Calculated properties

- Mn3Si [Fm-3m]: revPBE lattice constant a 5.677 Å [experimental value: a = 5.72 Å (cubic AlFe3-type, powder, 300 K, X-ray diffraction)]